compound & space group & case & method & remark & result & experiment \\
\hline
KCdNiF6 & Imma & - & PBE+U & - & largest local magnetic moment (spin contribution) 1.060 Bohr magnetons & - \\
SrCaO2 & R-3m & +2.4% uniaxial strain along [0001] & GGA-PBE & - & mean atomic volume 16.0 Å³/atom & - \\
rhombohedral Zn$_{2}$SnGeO$_{6}$ & R3 & - & SevenNet-0 (machine-learned potential) & - & mean atomic volume 11.1 Å³/atom & - \\
CuSnO2 & - & sheet, +2.4% biaxial strain in its plane & PET-OMAD-S (machine-learned potential) & - & min. optical phonon freq. at Γ (imag. as negative) 151.0 1/cm & - \\
hexagonal MoNbN$_{2}$ (molybdenum niobium nitride) & P-6m2 & - & DFT-LDA & - & electronic density of states near the Fermi level (within about 0.2 eV) 0.462 states/eV per atom; average band velocity magnitude at E$_{F}$ 3.799 10⁵ m/s & - \\
TlBi & R-3m & - & r2SCAN meta-GGA & doubtful: it includes the strain energy of another functional's geometry & energy relative to the CsCl-type phase -38.84 meV per atom & - \\
polar orthorhombic HfO$_{2}$ & Pca2$_{1}$ & biaxially strained by -2.4% in the (001) plane & r2SCAN meta-GGA & - & computed band-gap energy 4.84 eV & unstrained HfO2 (amorphous): band gap = 5.7 eV (electron energy loss spectroscopy) \\
Sn2BiNbO6 & P4/mmm & - & MACE-MPA-0 (machine-learned potential) & - & formation energy -1.48 eV per atom & - \\
FeCoPd2 & Fm-3m & on the lattice of FeCoMn2 & GGA-PBE & - & electronic density of states near the Fermi level (within about 0.2 eV) 1.363 states/eV per atom; average band velocity magnitude at E$_{F}$ 2.617 10⁵ m/s; spin polarisation in the vicinity of the Fermi level -60.65 %; largest local magnetic moment (spin contribution) 2.761 Bohr magnetons & - \\
ordered K$_{0.5}$Li$_{0.5}$HO & Amm2 & - & WC & - & computed minimum vertical band gap 3.018 eV & - \\
TaW & Cmmm & - & GGA-PBE & - & density of states at the Fermi level 0.771 states/eV per atom; average band velocity magnitude at E$_{F}$ 6.255 10⁵ m/s; Voigt–Reuss–Hill shear modulus 73.03 GPa; E$_{Hill}$ 199.3 GPa; ν$_{VRH}$ 0.364; aggregate compressional wave velocity V$_{P}$ 4.384 km/s & - \\
tetragonal Zr$_{2}$CS$_{2}$ & I4/mmm & in the unit cell of Ti$_{2}$CS$_{2}$ & r2SCAN+D3(BJ) & doubtful & electronic density of states near the Fermi level (within about 0.2 eV) 0.073 states/eV per atom & - \\
Pd3Si2 & P-6m2 & - & GGA-PBEsol & doubtful: the cell is unstable against strain in DFT & c$_{11}$ 208.4 GPa; c$_{12}$ 187.7 GPa; c$_{13}$ 151.4 GPa; c$_{33}$ 191.7 GPa; c$_{44}$ -83.40 GPa & - \\
orthorhombic NaNiTi$_{2}$O$_{6}$ (sodium nickel titanium oxide) & C222 & - & r2SCAN meta-GGA & - & largest local magnetic moment (spin contribution) 1.980 Bohr magnetons & - \\
orthorhombic intermetallic IrNi$_{5}$Cu$_{2}$Al$_{8}$ & Cmmm & uniaxial [100] strain of +2.4% & PET-OMat-S (machine-learned potential) & - & mean atomic volume 12.6 Å³/atom & - \\
tetragonal MgLa$_{2}$O$_{4}$ (magnesium lanthanum oxide) & I4/mmm & - & r2SCAN+rVV10 & - & mean atomic volume 13.4 Å³/atom & - \\
Ir2AgCuAl12 & P3m1 & - & PET-MAD-S 1.6 (machine-learned potential) & - & formation energy -0.32 eV per atom & - \\
α-FeSO$_{4}$ & Cmcm & ferromagnetic (010) sheets with alternating magnetization & revPBE & doubtful: it includes the strain energy of another functional's geometry & ΔE relative to the FM-initialized calculation -16.01 meV per Fe atom & - \\
hexagonal intermetallic Fe$_{3}$Al & P6$_{3}$/mmc & at 12 gigapascals & MEAM (force field) & - & H − H(Fm-3m) 1.84 meV per atom & - \\
tetragonal Fe$_{2}$Co$_{6}$NiSi$_{3}$ (iron cobalt nickel silicide) & I4/mmm & [100] axis strained by +2%, remaining dimensions unchanged & GGA-PBEsol & - & magnetization M 1.01 μB per atom & - \\
HgBe2SeTe2 & Imm2 & - & GGA-PBEsol & - & formation energy -0.30 eV per atom & - \\
Tl2PbSnI6 & P4/mmm & - & GGA-PBE & without LO-TO splitting & highest optical phonon frequency at Γ 113 1/cm & - \\
beta-GaSe & P6$_{3}$/mmc & - & GW (G₀W₀@PBEsol) & - & computed minimum vertical band gap 1.782 eV & smallest direct gap = 1.97 eV (powder, diffuse reflectance) \\
orthorhombic intermetallic PdAu$_{7}$ & Cmmm & uniaxial [100] strain of -2% & EAM (force field) & - & mean atomic volume 16.6 Å³/atom & - \\